At the r2SCAN level, Al4NSb3 (P-43m) (remark: without LO-TO splitting) shows a highest optical phonon frequency at Γ of 475 1/cm. At the PBEsol level, Ga2AlSb3 (I-4m2) (-1% biaxial strain in the (001) plane) (remark: without LO-TO splitting) shows a highest optical phonon frequency at Γ of 333 1/cm. At the MACE-MPA-0 (machine-learned potential) level, ordered In0.5Ga0.5Sb (P3m1) (remark: without LO-TO splitting) shows a highest optical phonon frequency at Γ of 196 1/cm. At the PET-OMat-S (machine-learned potential) level, Zn2SSe (P3m1) (remark: without LO-TO splitting) shows a highest optical phonon frequency at Γ of 282 1/cm. According to PET-OMat-S (machine-learned potential), ordered Cd0.5Hg0.5Se (P-4m2) (under biaxial strain of -4.5% in the (001) plane) (remark: without LO-TO splitting) has a highest optical phonon frequency at Γ of 170 1/cm. According to PBE, ordered CuAl0.5Ga0.5O2 (P-3m1) (remark: without LO-TO splitting) has a highest optical phonon frequency at Γ of 751 1/cm. At the PET-MAD-S 1.6 (machine-learned potential) level, IrAl3 (Pm-3m) (remark: without LO-TO splitting) shows a highest optical phonon frequency at Γ of 372 1/cm. At the rVV10 level, ordered Ta0.5Nb0.5S2 (P-6m2) (under biaxial strain of +0.8% in the (0001) plane) (remark: without LO-TO splitting) shows a highest optical phonon frequency at Γ of 378 1/cm. According to PET-MAD-S 1.6 (machine-learned potential), AlAsP2Sb2 (P3m1) (remark: without LO-TO splitting) has a highest optical phonon frequency at Γ of 521 1/cm. According to PBEsol, ordered CdS0.25Se0.25Te0.5 (Pm) (under 2 GPa pressure) (remark: without LO-TO splitting) has a highest optical phonon frequency at Γ of 274 1/cm. At the Stillinger-Weber (force field) level, ordered Hg0.5Zn0.5S (P6_3mc) (+2.4% axial strain along [11-20] at fixed cross-section) (remark: without LO-TO splitting) shows a highest optical phonon frequency at Γ of 438 1/cm. According to PET-OMAD-S+D3(BJ) (machine-learned potential), Al4Se3S (P3m1) (remark: without LO-TO splitting) has a highest optical phonon frequency at Γ of 473 1/cm. According to PET-OMat-S (machine-learned potential), GeO5W (Amm2) (remark: without LO-TO splitting) has a highest optical phonon frequency at Γ of 847 1/cm. According to SevenNet-l3i5 (machine-learned potential), Cl6Cs2GaLi (P4/mmm) (remark: without LO-TO splitting) has a highest optical phonon frequency at Γ of 367 1/cm. At the PBE level, ordered In0.25Al0.75Sb (Pmm2) (under biaxial strain of -1.5% in the (100) plane) (remark: without LO-TO splitting) shows a highest optical phonon frequency at Γ of 322 1/cm. At the rSCAN level, AsLi2NPb (P4/mmm) (remark: doubtful; without LO-TO splitting) shows a highest optical phonon frequency at Γ of 533 1/cm. At the PBEsol level, ClI2K3 (P-3m1) (+2.4% biaxial strain in (11-20), no Poisson relaxation) (remark: without LO-TO splitting) shows a highest optical phonon frequency at Γ of 143 1/cm. At the PET-OMat-S (machine-learned potential) level, CoAl2 (Fddd) (remark: without LO-TO splitting) shows a highest optical phonon frequency at Γ of 400 1/cm. At the PET-OMat-S (machine-learned potential) level, AuMgN (F-43m) (remark: without LO-TO splitting) shows a highest optical phonon frequency at Γ of 201 1/cm. According to MACE-MPA-0 (machine-learned potential), Au2Bi4LuY (P4mm) (remark: without LO-TO splitting) has a highest optical phonon frequency at Γ of 118 1/cm. At the PET-MAD-S 1.6 (machine-learned potential) level, ordered AgCl0.5Br0.5 (P4/nmm) (remark: without LO-TO splitting) shows a highest optical phonon frequency at Γ of 185 1/cm. According to PBE, hafnium(IV) oxide (P4_2/nmc) (remark: without LO-TO splitting) has a highest optical phonon frequency at Γ of 660 1/cm. Measurements on HfO2 (P21/c) find a highest zone-centre phonon of 773 cm⁻¹ (Raman scattering). According to PET-OMAD-S (machine-learned potential), ordered Ta0.5Nb0.5P (Imm2) (remark: without LO-TO splitting) has a highest optical phonon frequency at Γ of 378 1/cm. According to MACE-MPA-0 (machine-learned potential), AgAlCu (Imm2) (remark: without LO-TO splitting) has a highest optical phonon frequency at Γ of 230 1/cm.